[HSE06 hybrid DFT] tetragonal CuPtTi (space group P4/nmm) (remark: without LO-TO splitting): highest optical phonon frequency at Γ = 279 1/cm
[DFT-LDA] hexagonal scandium nitride (ScN) (space group P-6m2) (remark: without LO-TO splitting): highest optical phonon frequency at Γ = 346 1/cm [lab value: ScN (Fm-3m): highest zone-centre phonon = 340.7 cm⁻¹ (film, spectroscopic ellipsometry)]
[r2SCAN meta-GGA] tetragonal PbCaSe2 (space group P4/mmm), fixed SrPbSe2 cell (remark: without LO-TO splitting): highest optical phonon frequency at Γ = 128 1/cm
[r2SCAN meta-GGA] orthorhombic Sn2PbSe3 (space group Immm) (remark: without LO-TO splitting): highest optical phonon frequency at Γ = 131 1/cm
[r2SCAN meta-GGA] rhombohedral ZnCd4S4Se (space group R3m), biaxially strained by +1.2% in the (0001) plane (remark: without LO-TO splitting): highest optical phonon frequency at Γ = 316 1/cm
[Stillinger-Weber (force field)] rhombohedral ZnCd6Se7 (space group R3m) (remark: without LO-TO splitting): highest optical phonon frequency at Γ = 308 1/cm
[DFT (PBEsol)] rhombohedral HfLa2BaO6 (space group R3), fixed SrLa2HfO6 cell (remark: without LO-TO splitting): highest optical phonon frequency at Γ = 637 1/cm
[r2SCAN meta-GGA] Ca2HgNAs (space group P4/mmm), on the lattice of Ca2HgNSb (remark: without LO-TO splitting): highest optical phonon frequency at Γ = 407 1/cm
[rVV10] trigonal Sn2ZrS3Se3 (space group P3m1) (remark: without LO-TO splitting): highest optical phonon frequency at Γ = 306 1/cm
[EAM (force field)] WPd2 (space group Immm), +3% biaxial strain in the (001) plane, other dimensions held (remark: without LO-TO splitting): highest optical phonon frequency at Γ = 157 1/cm
[rev-vdW-DF2] 2H-tungsten diselenide (remark: without LO-TO splitting): highest optical phonon frequency at Γ = 299 1/cm [lab value: highest zone-centre phonon = 310 cm⁻¹ (resonant Raman scattering)]
[MACE-MPA-0 (machine-learned potential)] In2Al2SbAs3 (space group P-4m2), +1.5% uniaxial strain along [001], other dimensions held (remark: without LO-TO splitting): highest optical phonon frequency at Γ = 313 1/cm
[rev-vdW-DF2] rhombohedral Te2P2Se (space group R-3m) (remark: without LO-TO splitting): highest optical phonon frequency at Γ = 315 1/cm
[DFT (PBEsol)] tetragonal Li5PS (space group P4/mmm), +0.8% axial strain in the [001] direction (remark: without LO-TO splitting): highest optical phonon frequency at Γ = 480 1/cm
[PET-MAD-S 1.6 (machine-learned potential)] Na2Li2SrP2 (space group R-3m) (remark: without LO-TO splitting): highest optical phonon frequency at Γ = 374 1/cm
[r2SCAN meta-GGA] SrAl2O4 (space group Ama2) (remark: without LO-TO splitting): highest optical phonon frequency at Γ = 933 1/cm
[DFT (PBEsol)] La2AlSi (space group Amm2) (remark: without LO-TO splitting): highest optical phonon frequency at Γ = 342 1/cm
[DFT (PBEsol)] rhombohedral Al5P3Sb2 (space group R3m), biaxially strained by -3% in the (10-10) plane (remark: without LO-TO splitting): highest optical phonon frequency at Γ = 451 1/cm
[DFT (PBEsol)] stannite-type CuMn2InSe4 (space group I-42m), -2.25% biaxial strain in the (001) plane (remark: without LO-TO splitting): highest optical phonon frequency at Γ = 243 1/cm
[r2SCAN meta-GGA] orthorhombic Al2PSb (space group Pmc21) (remark: without LO-TO splitting): highest optical phonon frequency at Γ = 420 1/cm
[r2SCAN meta-GGA] Cu3AsS4 (space group I-42m), +2% uniaxial strain along [100] (remark: without LO-TO splitting): highest optical phonon frequency at Γ = 327 1/cm
[DFT (PBEsol)] In2Al5P3As4 (space group R3m), -3% uniaxial strain along [0001] (remark: without LO-TO splitting): highest optical phonon frequency at Γ = 459 1/cm
[DFT (PBEsol)] L12 Rh3Sc (remark: without LO-TO splitting): highest optical phonon frequency at Γ = 248 1/cm
[rigid-ion Morse (force field)] tetragonal rutile tin dioxide (remark: without LO-TO splitting): highest optical phonon frequency at Γ = 857 1/cm [lab value: highest zone-centre phonon = 776 cm⁻¹ (rutile, B2g Raman)]
[r2SCAN+D3(BJ)] LiH2I (space group P21/m) (remark: without LO-TO splitting): highest optical phonon frequency at Γ = 4343 1/cm
[HISS+SOC] hexagonal LiSrSb (space group P-6m2), fixed SrLiBi cell (remark: without LO-TO splitting): highest optical phonon frequency at Γ = 356 1/cm
[DFT-LDA] cubic AlCr (space group Pm-3m) (remark: not the ground state; without LO-TO splitting): highest optical phonon frequency at Γ = 340 1/cm
[HSE06 hybrid DFT] LaFeSi3 (space group I4mm) (remark: without LO-TO splitting): highest optical phonon frequency at Γ = 395 1/cm
[r2SCAN meta-GGA] 3R-CuLaO2, +2.4% (0001) biaxial strain, out-of-plane dimension fixed (remark: without LO-TO splitting): highest optical phonon frequency at Γ = 627 1/cm [lab value: unstrained CuLaO2 (3-layer polytype, R-3m): highest zone-centre phonon = 652 cm⁻¹ (powder, Raman)]
[SevenNet-0 (machine-learned potential)] monoclinic PbSn2Ca3Te6 (space group C2/m) (remark: without LO-TO splitting): highest optical phonon frequency at Γ = 126 1/cm
[r2SCAN meta-GGA] Ag2Ga2SeSTe2 (space group C2), +0.5% biaxial strain in the (001) plane (remark: without LO-TO splitting): highest optical phonon frequency at Γ = 316 1/cm
[DFT-LDA] tetragonal beryllium oxide (BeO) (space group P42/mnm), uniaxially strained by +2% along [110], zero transverse strain (remark: without LO-TO splitting): highest optical phonon frequency at Γ = 978 1/cm [lab value: unstrained BeO (bromellite, P63mc): highest zone-centre phonon = 1097 cm⁻¹ (Raman)]